Formula & Symmetry & Case & Functional & Remark & Result & measured \\
\hline
NbWO5(100) surface & C2/c, #15 & - & r2SCAN+U & - & H adsorption energy at an anion site -0.07 eV & - \\
YRu2Si2(001) surface & I4/mmm, #139 & - & RPBE & - & ΔE_ads of undissociated H2 at the RPBE level -0.08 eV & - \\
NaTbSe2 & R-3m, #166 & - & r²SCAN & - & ρ_calc 5.50 g cm⁻³; formation energy with respect to competing phases -146 meV atom⁻¹ & - \\
LiGaGe2Se6 & Cc, #9 & - & HSE & - & calculated band gap 2.38 eV & LiGaGe2Se6 (Fdd2): band gap = 2.64 eV \\
GeI2Cl & C2/m & - & r2SCAN+rVV10 & - & ρ_calc 3.90 g cm⁻³; formation energy with respect to competing phases 21 meV atom⁻¹; cohesive energy per atom 2.62 eV/atom & - \\
2H-silicon carbide & - & gallium substitutional on silicon (GaSi) & the study of a defect (r2SCAN, against HSE06's band edges) & - & formation energy of the defect with the Fermi level at mid-gap, under growth conditions that favour it 1.11 eV & - \\
La2Zn2O5 & Pnma, #62 & - & DD-r2SCANH with spin-orbit coupling & - & smallest vertical gap relative to the band gap Eg, both from DD-r2SCANH 0.00 eV & - \\
barium borate & Pbcn, #60 & - & a learned potential, on slabs that it relaxed and DFT didn't & - & ⟨γ⟩_Wulff (MLIP-relaxed slabs, not DFT-relaxed) 0.56 J/m²; surface area share of the dominant form in the equilibrium morphology (slabs relaxed by ML potential, not DFT) 38 %; Wulff shape flatness (MLIP-relaxed slabs, no DFT relaxation) 1.47; elongation of the Wulff construction from slabs optimized with a machine learning interatomic potential but not with DFT 1.514; Wulff shape sphericity (MLIP-relaxed slabs, no DFT relaxation) 0.84 & - \\
Ba3Sc(BO3)3 & R-3, #148 & - & r²SCAN & - & B0 87 GPa & - \\
Na2MgSnTe4 & I-42m, #121 & - & HSE & - & calculated smallest direct gap 1.34 eV; calculated SOC-corrected band gap 1.16 eV & - \\
ordered Ge0.5Si0.5O2 & P3_121, #152 & - & r2SCANh & - & calculated smallest direct gap 6.41 eV; ρ_calc 3.50 g cm⁻³; formation energy with respect to competing phases 39 meV atom⁻¹ & - \\
CaGa2Se4 & Cccm & - & r²SCAN & - & calculated band gap 2.14 eV & - \\
AgSbTeO2F6 & P2_1/c, #14 & - & r²SCAN & - & net magnetization 0.00 μB/atom & - \\
YPd5Al2 & I4/mmm, #139 & - & r²SCAN & - & ρ_calc 8.92 g cm⁻³; formation energy with respect to competing phases -36 meV atom⁻¹; cohesive energy per atom 4.93 eV/atom; DOS at EF 0.24 per eV per atom & - \\
ordered MgSe0.2S0.8 & I4/mmm, #139 & - & r²SCAN & - & net magnetization 0.00 μB/atom & - \\
BiSbTe3 & R3m, #160 & start: HSE06 & G0W0@HSE06 & - & min. Eg^dir (G0W0, HSE06 start) 0.72 eV; difference between the lowest direct and fundamental band gaps (E_dir − Eg) from G₀W₀ on top of HSE06 0.00 eV & - \\
Ti3Cu4 & I4/mmm, #139 & - & GGA-PBEsol & the magnetic order is undecided & maximum magnetic moment on an individual atom 0.24 μB; magnetization 0.00 T; magnitude of the spin polarization at the Fermi level 0.00 %; energy change from FM to the most stable non-FM ordering -1 meV per magnetic atom & ordered moment = 0.17 μB (single crystal, for Ti, 5 K, single-crystal neutron diffraction) \\
Tb16PdP15 & Im-3m, #229 & - & r²SCAN & - & mean atomic volume 23.1 Å3/atom & - \\
Cu3VSe3S & R3m, #160 & elements: metals & r²SCAN & - & lowest antisite pair formation energy 2.59 eV & - \\
tungsten diselenide & P6_3/mmc, #194 & nickel interstitial defect (Ni_i) & r2SCAN+rVV10, against HSE06's band edges & relaxed again to a volume 9% larger than its try's & depth of the donor charge transition level from the CBM 1.34 eV; depth ΔE of the deepest defect level from the closer of Ec and Ev 0.16 eV & - \\
Hf2ZrO(31-1) surface & Cc, #9 & - & r²SCAN & - & surface formation energy 2.03 J/m² & - \\
SrAu2Sn2 & P4/nmm, #129 & - & r²SCAN & - & net magnetization 0.00 μB/atom & - \\
FeB-type thorium monosilicide(010) surface & - & - & r²SCAN & - & electron work function 2.89 eV & - \\
Zr3Ag4 & I4/mmm, #139 & - & r²SCAN & - & ρ_calc 8.56 g cm⁻³; formation energy with respect to competing phases 8 meV atom⁻¹; cohesive energy per atom 4.17 eV/atom; DOS at EF 0.41 per eV per atom & - \\
CaPtSi & P21/c & - & r²SCAN & - & net magnetization 0.00 μB/atom & - \\
YZrPd6 & P4/mmm & (113) surface & r²SCAN & - & electron work function 4.15 eV & - \\
Rb2SbBr5 & Pnma, #62 & - & r2SCAN+rVV10 & - & B0 16 GPa & - \\
MoSI & F-43m & temperature: 300 & Boltzmann equation in PET-MAD, on a structure that the potential relaxed and DFT didn't & - & coherence (tunnelling) conductivity normalised to total κL at 300 K (BTE, MLIP force constants) 2.62 %; proportion of heat-carrying phonon scattering due to 4-phonon interactions at 300 K (Peierls-Boltzmann equation, machine-learning force field) 5.0 %; phonon mean free path at which the normalized cumulative κL reaches 0.5 (BTE with an MLFF, T = 300 K) 46.0 nm; MLIP lattice thermal conductivity in the a direction at 300 K from the phonon BTE 3.55 W/m·K; b-axis lattice thermal conductivity at 300 K (machine-learned interatomic potential, phonon BTE) 3.55 W/m·K; lattice contribution to the c-axis thermal conductivity at 300 K from Boltzmann transport theory with a machine learning potential (MLP) 3.55 W/m·K & - \\
LaZn3Ge(110) surface & Cmcm, #63 & - & r²SCAN & - & r2SCAN energy change on adsorption of NH3 without dissociation -0.84 eV & - \\
Ag8Al7HfTe16 & I-4, #82 & - & HSEsol & - & ρ_calc 5.63 g cm⁻³; formation energy with respect to competing phases 63 meV atom⁻¹ & - \\
ScPdIn2 & I4/mmm & - & r²SCAN & - & ρ_calc 7.83 g cm⁻³; formation energy with respect to competing phases 55 meV atom⁻¹; cohesive energy per atom 3.85 eV/atom; DOS at EF 0.63 per eV per atom & - \\
Bi2SnSe4 & R-3m & (0001) surface & HSE06, as a correction to r2SCAN+rVV10 & - & ionization potential from the HSE06 hybrid functional 5.55 eV; EA (HSE06) 4.98 eV & - \\